Simulation summary

crystal  symmetry  functional  remark  magnetic moment per atom [Bohr magnetons per atom]  observed
CuLiO4V  Imma, No. 74  DFT-r2SCAN  -  0.0  saturation moment per atom = 0.1643 μB (single crystal, in a saturating field, along c, 1.3 K, pulsed-field magnetisation)
F4Hf  I4/mmm, No. 139  r2SCAN+rVV10  -  0.0  -
O2Zr  C2/c, No. 15  DFT-r2SCAN  -  0.0  -
Ir3O20Ru2Si2Ti3  Cmmm, No. 65  r2SCAN+U  the magnetic order is undecided  0.0  -
Al3Er2N5  P2/m, No. 10  DFT-r2SCAN  4f moments left out  0.0  -
Al4Ge5Pt  R-3m, No. 166  DFT-r2SCAN  -  0.0  -
SrLa3SbSe4  Cm  DFT-r2SCAN  -  0.0  -
AgGaO2  I-42d, No. 122  DFT-r2SCAN  -  0.0  -
MoNb2Te4  P-1, No. 2  r2SCAN+rVV10  the magnetic order is undecided  0.1  -
Th2AsON  P3m1  r2SCAN+rVV10  -  0.0  -
BaC2W  Cmce, No. 64  r2SCAN+rVV10  -  0.0  -
Bi2Ge2Mg  P1, No. 1  r2SCAN+rVV10  -  0.0  -
AlAu  P2_12_12_1, No. 19  DFT-r2SCAN  -  0.0  -
AlS3Sr2  Cm, No. 8  DFT-r2SCAN  -  0.0  -
Ge2N5TiZr  R3m, No. 160  DFT-r2SCAN  -  0.0  -
InN5Ti4  R-3m, No. 166  DFT-r2SCAN  -  0.0  -
Ba3P4W  Pnma, No. 62  DFT-r2SCAN  -  0.0  -
BeO5Si2  C2/m, No. 12  r2SCAN+rVV10  -  0.0  -
NiTeSe5  P1  r2SCAN+rVV10  -  0.0  -
CCoMg  P4_2/mmc, No. 131  DFT-r2SCAN  -  0.0  -
CoO6PdZr  Pc, No. 7  r2SCAN+U  the magnetic order is undecided  0.1  -
F10HN3O16P2Zr4  P1, No. 1  DFT-r2SCAN  -  0.0  -
GeO6Sn2  P2_1/c, No. 14  r2SCAN+rVV10  -  0.0  -
AlGeMn4Sn  P4/nmm, No. 129  DFT-r2SCAN  -  0.0  -